DFT results

SevenNet-l3i5 (machine-learned potential) predicts that In4Al2PAs5 (space group Cm) has a mean atomic volume of 27.0 Å³/atom.

PBE gives Ag2Co2AlGaO6 (space group Pmm2) (remark: not the ground state) a mean atomic volume of 11.7 Å³/atom.

PBE gives SrTe2 (space group Pa-3) a mean atomic volume of 41.6 Å³/atom.

PBE+D3(BJ) gives InGaSe2 (space group R3m) a mean atomic volume of 26.7 Å³/atom.

PET-OMAD-S (machine-learned potential) gives ZrTiGe2 (space group Amm2) a mean atomic volume of 17.1 Å³/atom.

PBEsol gives ScInN2 (space group R-3m) a mean atomic volume of 11.9 Å³/atom.

MACE-MPA-0 (machine-learned potential) predicts that DyAlO3 (space group R-3c) has a mean atomic volume of 10.3 Å³/atom.

PBE+D3(BJ) predicts that HfTe2 (space group P-3m1) has a mean atomic volume of 28.5 Å³/atom.

PBE gives GdN (space group Fm-3m) a mean atomic volume of 15.5 Å³/atom. As measured, it has a volume of 15.62 Å³/atom (diffraction).

PET-OMat-S (machine-learned potential) gives α-quartz SiO2 (space group P3221) a mean atomic volume of 13.3 Å³/atom. In experiments on it, the volume is 12.56 Å³/atom (diffraction).

PBE gives Sn2GeSi3N8 (space group Pm) a mean atomic volume of 12.6 Å³/atom.

PBEsol predicts that NiPd3SiGe3 (space group Pm) has a mean atomic volume of 14.8 Å³/atom.